Simulation summary

Within HSE12, Mg2YSi2 (P4/mmm, no. 123) is found to have a DOS within ~0.4 eV of EF of 0.239 states/eV per atom.
H2Hg2O3 (P-3m1, no. 164) was studied in HSE06+D3(BJ), where its lowest optical phonon frequency at Γ (imaginary shown as negative) equals -187.9 cm^-1.
SrYCuS3 (Cmcm, no. 63) was studied in r2SCAN meta-GGA, where its mean atomic volume equals 21.8 A^3/atom.
Within DFT-LDA, scheelite CaWO4 ((001) plane strained biaxially by -0.75%) is found to have a mean atomic volume of 12.1 A^3/atom. Experiment gives unstrained CaWO4 (I41/a) a volume of 13.03 Å³/atom (diffraction).
W2C3 (P6_3/mmc, no. 194) (lattice parameters set to W2N3 values) was studied in r²SCAN+D3(BJ), where its DOS within ~0.2 eV of EF equals 0.097 states/eV per atom.
Hf5S2Se6Te2 (P3m1, no. 156) was studied in rVV10, where its bulk modulus B equals 34 GPa.
Y2N (P-3m1, no. 164) was studied in SevenNet-l3i5 (machine-learned potential), where its E_f equals -1.10 eV atom⁻¹.
Within TM, Cd4SnTe5 (I4/mmm, no. 139) is found to have an E_f of -0.29 eV atom⁻¹.
Within PET-MAD-S 1.6 (machine-learned potential), Cu2ZnSnO4 (C2/m, no. 12) is found to have a Hill-averaged shear modulus GH of 43.66 GPa, an E_VRH of 118.2 GPa, a ν_VRH of 0.353, an isotropic aggregate VP of 5.546 km s⁻¹, a polycrystalline shear wave velocity of 2.643 km s⁻¹ and a Debye temperature (elastic) of 381.8 K.
3R-NbS2 was studied in PBEsol+DMFT, where its largest paramagnetic-state d-shell local moment at long times equals 0.256 μB, its largest equal-time local magnetic moment of any d shell equals 1.688 μB and its quasiparticle mass renormalisation equals 1.191.
ZrHf3N4 (I4/mmm, no. 139) was studied in PET-MAD-S 1.6 (machine-learned potential), where its Hill-averaged shear modulus GH equals 129.2 GPa, its E_VRH equals 325.1 GPa, its elastic tensor component C11 equals 520.1 GPa, its elastic tensor component C12 equals 77.28 GPa, its elastic tensor component C13 equals 77.40 GPa and its elastic tensor component C33 equals 517.8 GPa.
SrCaO2 (I41/amd) (-1.5% uniaxial strain along [110]) was studied in r2SCAN meta-GGA, where its E_strain equals 1.791 meV/atom and its tension-positive uniaxial stress equals -2.480 GPa.
PdSbAs (Pmn21) was studied in DFT (PBEsol), where its DOS within ~0.2 eV of EF equals 0.410 states/eV per atom.
W2Cr3Fe (Amm2, no. 38) (lattice parameters set to W2Cr3Mo values) was studied in r2SCAN meta-GGA (remark: doubtful), where its net spin moment equals 0.52 Bohr magnetons per atom.
Sc2InAlN4 (P2/m, no. 10) (ε_[100] = +1.2%, uniaxial) was studied in GW (G₀W₀@r²SCAN), where its calculated electronic band gap equals 2.58 eV.
Within SevenNet-0 (machine-learned potential), Zn2CdGe3As6 (C2, no. 5) is found to have a mean atomic volume of 24.5 A^3/atom.